Computed values

[HSE06@PBE] ordered In0.5Ga0.5N (010) surface (Pmc21), film 17.7 angstroms in thickness: computed E_g = 1.28 eV [measured: In0.5Ga0.5N (alloy, wurtzite, P63mc): band gap = 1.75 eV (film, 295 K, optical absorption)]